DFT results

Q: What does PBE give for strontium sulphite (P2_1/m)?
A: The highest phonon frequency at q = 0 for the cell used in the calculation is 918.6 1/cm.

In experiments on AlP (F-43m), the band gap is 2.4 eV (zincblende, indirect).
Task: estimate the GW (G0W0 from PBE) result for zincblende aluminium phosphide (F-43m).
Answer: calculated bandgap 2.24 eV

Task: estimate the revPBE result for a neutral vacancy on the Se sublattice (VSe) (next to 3 Bi) in a sheet of Bi3SbSe3Te3 (supercell of 20 atoms).
Answer: calculated largest gap near E_F 0.473 eV and calculated energy gap between occupied and unoccupied states 0.473 eV

As measured, NiTe (P63/mmc) has a volume of 18.15 Å³/atom (diffraction).
Q: What does PBEsol give for NiAs-type nickel monotelluride?
A: The volume is 17.7 Å³/atom.

Task: estimate the optB88-vdW result for a two-dimensional (2D) nanosheet of CdI2-type hafnium(IV) selenide (1 layer thick).
Answer: cleavage energy E_cl 0.39 J/m^2

Task: estimate the r2SCAN result for a neutral Co-on-Si antisite (CoSi) (6-fold site) in CoPt3Ge2Si2 (Pm) (supercell of 32 atoms).
Answer: average DOS within approximately ±0.4 eV of the Fermi level 0.268 states/eV per atom, DOS spin polarization near E_F -4.82 %, total magnetic moment per cell 3.945 μ_B and largest local magnetic moment (spin contribution) 2.213 μ_B

In experiments on bulk YN (Fm-3m), the band gap is 1.5 eV.
Q: What does r2SCAN give for the (1 1 0) surface of rocksalt yttrium mononitride (Fm-3m) (10.3 Å thick layer)?
A: The calculated bandgap is 0.93 eV.

Q: What does SCAN give for ordered Hf0.5Ti0.5Si0.5Ge0.5 (Pmmm) (remark: doubtful: it includes the strain energy of another functional's geometry)?
A: The mixing energy relative to Ti2SiGe and Hf2SiGe in the Pmmm structure is 23.67 meV atom⁻¹.

Q: What does PBE give for Cu3TaSeS3 (R3m)?
A: The directional harmonic mean hole mass ⟨1/m_h*⟩⁻¹ is 0.783 m₀ and the mixing energy relative to Cu3TaS4 and Cu3TaSe4 in the P-43m structure is -2.489 meV atom⁻¹.

Task: estimate the PBE result for the (1 0 1) surface of L10 NiFe (P4/mmm) (4.1 Å thick layer).
Answer: mean nearest-neighbor separation 2.419 Å, film thickness (nucleus to nucleus) 2.029 Å and smallest interatomic separation 2.407 Å

Task: estimate the r2SCAN result for the (11-20) surface of FeCo2 (P-6m2) (3.7 Å thick layer) (remark: doubtful: it includes the strain energy of another functional's geometry).
Answer: surface energy 2.17 J/m^2

Q: What does PBE+D3(BJ) give for a Ga-for-Sn substitution (GaSn) in ZrSnTe4 (P-3m1) (1 out of 4)?
A: The average DOS within approximately ±0.4 eV of the Fermi level is 0.434 states/eV per atom.

Q: What does HSE06@PBE give for MgCdSTe (P3m1)?
A: The calculated bandgap is 1.40 eV.

Q: What does LDA give for the (11-20) surface of Fe3CoPtNi (P3m1) (6.0 Å thick layer)?
A: The mean nearest-neighbor separation is 2.352 Å, the film thickness (nucleus to nucleus) is 4.021 Å and the smallest interatomic separation is 2.278 Å.

Q: What does PBE give for a neutral vacancy on the Fe sublattice (VFe) in iron(II) aluminate (Fd-3m) (relative to the pure elements, supercell of 28 atoms) (remark: doubtful)?
A: The E_form is 0.55 eV.

Experimentally, MgV2O6 (C2/m) has a formation enthalpy of -2202 kJ/mol (298 K).
Task: estimate the r2SCAN result for MgV2O6 (Amm2).
Answer: heat of formation -2.60 eV/atom